Calculated properties

We ran SevenNet-l3i5 (machine-learned potential) on the (010) surface of Mg2Zn3Al2 [C2/m] (10.2 Å film) and found that its E_surf is 0.67 J/m².
We ran SevenNet-l3i5 (machine-learned potential) on gallium-site zinc in NbAgGa2 [P4/mmm] (1 of 16 replaced) and found that its substitution energy is -0.08 eV.
We ran HSE06 on the (11-20) surface of InGaAs2 [R-3m] (3.9 Å film) and found that its workfunction is 4.77 eV.
When selenium-site bromine (site 4 of 4) in MgCd2SSe2 [Cm] (1 of 12 replaced) is calculated with HSE06, the calculated largest gap near EF is 1.987 eV and the calculated HOMO-LUMO gap is 0.000 eV.
When GaO [P41212] is calculated with vdW-DF, the calculated bandgap energy is 3.73 eV.
We ran HSE06 on Zr4Pd2Bi3Sb3 [Fmm2] and found that its average DOS within approximately ±0.4 eV of the Fermi level is 0.436 states/eV per atom.
We ran LDA on Ba substituting for K in RbKHgTe [F-43m] (1 in 8) (remark: doubtful) and found that its total spin magnetic moment of the cell is 0.000 μ_B and its largest single-site spin moment (m_max) is 0.000 μ_B.
We ran r2SCAN+rVV10 on the YNi4ZnSn2(11-20) surface [R-3m] (d_slab = 8.4 Å) and found that its average DOS within approximately ±0.2 eV of the Fermi level is 0.661 states/eV per atom.
We ran BEEF-vdW on TaNbCo [Fmmm] and found that its average DOS within approximately ±0.4 eV of the Fermi level is 1.007 states/eV per atom.
When the Rh3Ga(100) surface [Pmmn] (d_slab = 6.6 Å) is calculated with rev-vdW-DF2 (remark: doubtful: it includes the strain energy of another functional's geometry), the E_surf is 1.87 J/m².
When Sr2RhPt3Si4 [P-4m2] is calculated with HSE12, the average DOS within approximately ±0.4 eV of the Fermi level is 0.321 states/eV per atom.
We ran rVV10 on a two-dimensional structure of HBiSe2O6 [Cmc2_1] (1L) and found that its heat of formation is -0.97 eV/atom.
When tin-site niobium in SrSnTeO6 [P312] (1 of 6 replaced) is calculated with HSE06 (remark: doubtful: it includes the strain energy of another functional's geometry), the substitution energy is -2.75 eV.
When CoPd5 [R32] is calculated with HSE06, the average DOS within approximately ±0.4 eV of the Fermi level is 0.641 states/eV per atom, the degree of spin polarisation around EF is -49.00 % and the largest single-site spin moment (m_max) is 2.636 μ_B.
Experimentally, InAs (F-43m) has a volume of 27.79 Å³/atom (diffraction). When wurtzite indium monoarsenide [P6_3mc] is calculated with PBEsol, the volume per atom is 28.2 Å3/atom.
When ordered Hf0.5Zr0.5Ga [I-4m2] is calculated with optB88-vdW (remark: doubtful: it includes the strain energy of another functional's geometry), the heat of formation is -0.60 eV/atom.
When a neutral silver-site vacancy (site 2 of 3) in HfAg3 [P4/nmm] (32-atom supercell, Hf-rich conditions) is calculated with MACE-MPA-0 (machine-learned potential), the E_form is 0.60 eV.
We ran PBEsol on zinc-site gold (3-fold site) in PrZn3P3 [P6_3/mmc] (1 of 18 replaced) and found that its substitution energy is 1.02 eV.
We ran HSE06 on the BaLaNiRuO6(100) surface [I-4] (d_slab = 8.3 Å) and found that its electron affinity χ is 4.14 eV.
When IrCo6 [P-6m2] is calculated with r2SCAN, the average DOS within approximately ±0.4 eV of the Fermi level is 0.882 states/eV per atom, the degree of spin polarisation around EF is -51.85 % and the largest single-site spin moment (m_max) is 1.900 μ_B.
When Y9ZrIn6 [P1] (widely separated impurity pair) is calculated with r2SCAN+SOC (remark: doubtful: it includes the strain energy of another functional's geometry), the pair association energy (negative favors association) is 0.654 eV.
When Ti4PtZn [P4/mmm] is calculated with SevenNet-l3i5 (machine-learned potential), the Hill-averaged shear modulus GH is 36.17 GPa, the E_Hill is 99.57 GPa, the stiffness matrix element C11 is 165.7 GPa, the stiffness matrix element C12 is 139.1 GPa, the stiffness matrix element C13 is 117.7 GPa and the stiffness matrix element C33 is 143.4 GPa.
We ran HSE06 on a neutral niobium-on-hafnium antisite defect (site 2 of 2) in ordered Hf1.5Zr0.5NbN3 [P-6m2] (simulation box of 48 atoms) and found that its average DOS within approximately ±0.4 eV of the Fermi level is 0.302 states/eV per atom.
We ran r2SCAN on the BaHAt(100) surface [P4/nmm] (d_slab = 11.8 Å) and found that its electron affinity χ is 1.44 eV.
When Sn4Ge3 [P1] is calculated with r2SCAN, the average DOS within approximately ±0.4 eV of the Fermi level is 0.084 states/eV per atom.
When oxygen-site phosphorus in americium(IV) oxide (AmO2) [Fm-3m] (1 of 16 replaced) is calculated with r2SCAN, the substitution energy is 7.21 eV.
We ran r2SCAN+SOC on S substituting for P in CdSnPAs [P1] (1 in 10) (remark: doubtful: it includes the strain energy of another functional's geometry) and found that its substitution energy is -0.04 eV.
We ran HSE03 on the CoNiSi(110) surface [Pnma] (d_slab = 7.3 Å) (remark: doubtful) and found that its workfunction is 4.58 eV.
We ran rSCAN on the SrMg2As2(10-11) surface [P-3m1] (d_slab = 16.9 Å) and found that its electron affinity χ is 2.27 eV.
When substitutional vanadium in copper (Cu) (with 3.7% vanadium) is calculated with PBEsol, the average DOS within approximately ±0.4 eV of the Fermi level is 0.420 states/eV per atom, the degree of spin polarisation around EF is 19.38 %, the total spin magnetic moment of the cell is 2.385 μ_B and the largest single-site spin moment (m_max) is 1.760 μ_B.
When sulfur-site tellurium (site 2 of 5) in ordered Sn0.6Ge0.4SSe [P1] (1 of 10 replaced) is calculated with HSE06+D3(BJ), the calculated largest gap near EF is 0.749 eV and the calculated HOMO-LUMO gap is 0.749 eV.
We ran PBEsol+DMFT on Ti4AlN3 [P63/mmc] and found that its maximum PM-phase persistent d-shell moment is 0.085 μ_B and its maximum equal-time d-shell moment is 1.537 μ_B.